Computed values

AlGa₄InN₆ (#143) (uniaxial strain ∥ [0001]: -1.5%) was studied in r2SCAN, where its median energy of the optical transitions equals 8.016 eV, its energy relative to the unstrained cell equals 2.904 meV/atom and its uniaxial stress, positive in tension equals -4.735 GPa.
Within r2SCAN+D3(BJ), V2Pt3S6Se4 (P3m1) (on the lattice of Nb2Pt3S6Se4) is found to have a net moment of 0.15 μB/atom.
SnMn₃ (#194) (external pressure of 4 GPa) was studied in HSE06, where its calculated band gap equals 0.00 eV.
Within rVV10, C₁₂H₆Se₆ (#15) (external pressure of 8 GPa) is found to have a volume of 11.6 Å³/atom. In the lab, C12H6Se6 (C2/c) at ambient pressure shows a volume of 16.01 Å³/atom (295 K, diffraction).
Within MACE-MPA-0 (machine-learned potential), Ge₂Si₃ (#74) is found to have a volume of 21.4 Å³/atom.
Within PET-OMat-S (machine-learned potential), NiCaSi₂ (#194) is found to have a volume of 17.6 Å³/atom.
Within MACE-MPA-0 (machine-learned potential), PtZrO₄ (#109) is found to have a volume of 12.3 Å³/atom.
L12 Fe3Ga (Pm-3m) (+0.75% uniaxial strain along [111]) was studied in PBEsol, where its calculated band gap equals 0.00 eV.
Within r2SCAN, CoHgMnF₆ (#102) is found to have a net moment of 0.89 μB/atom.
Within HSE06+D3, monoclinic benzene (C6H6) (P21/c) (at 2 GPa) is found to have a calculated band gap of 5.09 eV.
BiPOS₂ (#129) was studied in BEEF-vdW (remark: doubtful: the gap is so narrow that the bands may be inverted), where its mean electron mass equals 0.08 m_e.
Sn₄CuPd₂ (#166) ((11-20)-plane biaxial strain: +3%, cell clamped out of plane) was studied in optB88-vdW, where its density of states within about 0.2 eV of the Fermi level equals 0.406 states/eV per atom.
Within HSE06, rock-salt SnTe (Fm-3m) (-2.4% uniaxial strain along [001]) is found to have a volume of 31.5 Å³/atom. Experiment gives unstrained SnTe (Fm-3m) a volume of 31.11 Å³/atom (diffraction).
VMnCoNi (Pmmm) was studied in PBEsol (remark: doubtful), where its density of states within about 0.2 eV of the Fermi level equals 0.931 states/eV per atom, its mean Fermi velocity equals 2.834 10⁵ m/s, its spin polarisation near the Fermi level equals 6.00 %, its largest spin moment on one atom equals 1.724 μB, its magnetocrystalline anisotropy (positive for an easy axis) equals -0.018 meV/atom and its magnetocrystalline anisotropy per volume (positive for an easy axis) equals -0.268 MJ/m³.
Pt₇Zr (#225) was studied in PET-OMAD-S (machine-learned potential), where its shear modulus (Hill average) equals 77.88 GPa, its Young's modulus (Hill average) equals 211.0 GPa, its elastic constant C11 equals 312.0 GPa, its elastic constant C12 equals 206.3 GPa, its elastic constant C44 equals 101.0 GPa and its Poisson's ratio (Hill average) equals 0.354.
Nb3Co2NiSi3 (P3m1) (+2% uniaxial strain along [0001]) was studied in PBEsol, where its volume equals 15.0 Å³/atom.
AlGa₃NAs₃ (#156) was studied in BLYP, where its density of states within about 0.2 eV of the Fermi level equals 0.092 states/eV per atom.
Within rMS-RPBEl, WMoCr2C2 (Pm) is found to have an energy of formation of 0.02 eV/atom.
Within r2SCAN, In₂AgLiSe₄ (#82) (+2% (100) biaxial strain) is found to have a calculated band gap of 1.17 eV.
Within MACE-MPA-0 (machine-learned potential), FeV₂Ti (#71) (remark: without LO-TO splitting) is found to have a top optical phonon of 264 cm-1.
Within r2SCAN, Ni₂Ru₆Sc₃Hf (#160) is found to have a density of states within about 0.4 eV of the Fermi level of 0.850 states/eV per atom.
Within rev-vdW-DF2, Pd₂PtSe₆ (#12) is found to have a calculated band gap of 0.00 eV.
Within PBEsol, tetragonal TiCaO₃ perovskite ([001] axis strained by -2.25%, remaining dimensions unchanged) is found to have a hole mass (harmonic mean over directions) of 1.981 m_e, an energy relative to the unstrained cell of 7.865 meV/atom and a uniaxial stress, positive in tension of -9.973 GPa.
Fe14CoCd (Cmmm) (+1.2% biaxial strain in the (001) plane) was studied in PBEsol, where its density of states within about 0.4 eV of the Fermi level equals 0.931 states/eV per atom, its spin polarisation near the Fermi level equals 6.98 %, its largest spin moment on one atom equals 2.408 μB and its mean in-plane stress, positive in tension equals 3.697 GPa.
Within PET-OMat-S (machine-learned potential), Sn₂In₃Ag₃Cu₄ (#160) is found to have an energy of formation of 0.06 eV/atom.
Within PET-OMat-S (machine-learned potential), TaW6Nb (P4/mmm) is found to have a volume of 16.6 Å³/atom.
Within PBEsol, Cu2Sb-type MnAlGe (P4/nmm) is found to have a volume of 14.4 Å³/atom. Experiment gives it a volume of 15.15 Å³/atom (diffraction).
Within PBEsol, PdFeCl4 (I-4) (spins 90° spiral) is found to have a mean distance to the nearest neighbour of 2.238 Å.
Within SevenNet-0 (machine-learned potential), HoLiO₂ (#166) is found to have an energy of formation of -2.90 eV/atom.
CrNbCN (P4/mmm) was studied in r2SCAN, where its density of states within about 0.4 eV of the Fermi level equals 0.337 states/eV per atom and its largest spin moment on one atom equals 2.798 μB.
Within AM05, Ruddlesden-Popper SnSr₂O₄ (#139) (external pressure of 3 GPa) is found to have a hole mass (harmonic mean over directions) of 1.330 m_e.
Within PET-OMAD-S (machine-learned potential), PdCaO₃ (#186) is found to have a volume of 13.2 Å³/atom.